Simulation summary

## Sr2ZrTiO6 (P4/mmm), at 3 GPa
rigid-ion Morse (force field) results
atomic volume: 13 Å³ per atom

## SnReS2Se2 (P3m1)
r2SCAN+D3(BJ) results
atomic volume: 21 Å³ per atom

## TaO2 (P6_3/mmc)
PBE+D3(BJ) results
atomic volume: 12 Å³ per atom
experimental value: TaO2 (I41/a): volume 11.31 Å³/atom (diffraction)

## Pt6FeMn (P4/mmm), -0.8% biaxial strain in the (100) plane
PBEsol results
atomic volume: 14 Å³ per atom